DFT results

Q: What does PET-OMat-S (machine-learned potential) give for SrPdAl in P6̄2m?
A: The Hill shear modulus is 18.88 GPa, the polycrystalline Young's modulus (Hill) is 51.01 GPa, the elastic stiffness constant C11 is 68.00 GPa, the elastic stiffness constant C12 is 46.19 GPa, the elastic stiffness constant C13 is 49.91 GPa and the elastic stiffness constant C33 is 95.99 GPa.

Task: estimate the HSE06 result for Pd3Pb4 in R-3m.
Answer: theoretical band gap Eg 0.00 eV

Q: What does WC give for CaTiS₃ (calcium titanium sulfide) in Pm3̄m?
A: The bulk modulus B is 83 GPa.

Task: estimate the SCAN+rVV10 result for tetragonal strontium hafnate (uniaxially strained by -0.75% along [110]).
Answer: atomic volume 13.3 Å3/atom

Task: estimate the MACE-MPA-0 (machine-learned potential) result for Fe2CoPt2Ni in P4mm.
Answer: elastic stiffness constant C44 122.7 GPa, Poisson's ratio (Hill) 0.306, longitudinal acoustic velocity (polycrystalline average) 5.141 km/s, polycrystalline transverse sound velocity 2.717 km/s and Debye temperature from elastic constants 382.7 K

Task: estimate the rVV10 result for Mo4SiC2P in P-6m2.
Answer: atomic volume 13.1 Å3/atom

Q: What does r2SCAN give for CuZn₂GaTe₄ in I4̄2m?
A: The atomic volume is 27.9 Å3/atom.

Q: What does r2SCAN give for La₃Ni₂N₆ in I4/mmm (external pressure of 6 GPa)?
A: The atomic volume is 12.9 Å3/atom.

Task: estimate the vdW-DF3-opt1 result for LaCuAuGe₂ in I4̄m2.
Answer: DOS within ~0.2 eV of EF 0.269 states/eV per atom

Q: What does r²SCAN+D3(BJ) give for C₄H₈N₃O₄P in P1?
A: The theoretical Eg^dir is 3.757 eV.

Task: estimate the rev-vdW-DF2 result for Cu₂ZnO₄ in I4₁/a (keeping the Ag₂ZnO₄ lattice).
Answer: theoretical band gap Eg 0.21 eV

Task: estimate the PBEsol result for Ag₂ZnBr₂I₂ in P1.
Answer: a-axis lattice constant 5.898 angstrom, cell parameter along the b axis 6.075 angstrom, c-axis lattice parameter 7.329 angstrom, density 5.280 g/cm3 and average distance from each atom to its closest neighbor 2.547 angstrom

Q: What does r2SCAN give for SiGe in P4₃22?
A: The formation energy per atom is 0.01 eV per atom.

Task: estimate the r2SCAN result for stannite Cu₂CdGeTe₄ (biaxial ε∥ = +1.2%, (001) plane).
Answer: atomic volume 28.9 Å3/atom

Task: estimate the CHGNet 0.3.0 (machine-learned potential) result for LiAlO2 in P63/mmc (at 12 GPa).
Answer: atomic volume 9.3 Å3/atom
Measurements on LiAlO2 (P41212) at ambient pressure find a volume of 10.43 Å³/atom (345 K, diffraction).

Task: estimate the WC result for LiAg2BiCl6 in R3.
Answer: atomic volume 23.4 Å3/atom

Task: estimate the r2SCAN result for BaPbTaNbO₆ in F4̄3m.
Answer: DOS within ~0.2 eV of EF 0.328 states/eV per atom

Q: What does r2SCAN give for PdPt in Amm2 (on the lattice of NiPt)?
A: The average distance from each atom to its closest neighbor is 2.639 angstrom and the mean distance d_avg of the 12 nearest atoms from the Pd site is 2.658 angstrom.

Q: What does PBEsol give for SrCaFeN₂ in C2/m (remark: not the ground state)?
A: The formation energy per atom is -0.75 eV per atom.

Q: What does r²SCAN-L give for YPdGa in P6̄2m (ε_biax = -2.4% in the (0001) plane, all other strains zero)?
A: The theoretical band gap Eg is 0.00 eV.

Q: What does r2SCAN give for Rb₂Ag₂HfSe₄ in C222?
A: The formation energy per atom is -1.14 eV per atom.

Q: What does HSE06 give for ScCuAl₄Ge₂ in R3̄m?
A: The atomic volume is 17.9 Å3/atom.

Task: estimate the rMS-RPBEl result for Pt₄Se in P4̄2₁c.
Answer: theoretical band gap Eg 0.00 eV

Task: estimate the r2SCAN result for Cr₂Rh₃ in I4/mmm (sheared by +6.75% between the [110] and [001] axes).
Answer: average distance from each atom to its closest neighbor 2.488 angstrom, minimum distance from Rh to its nearest neighbors 2.478 angstrom and longest center-to-vertex distance in the Rh coordination polyhedron 3.000 angstrom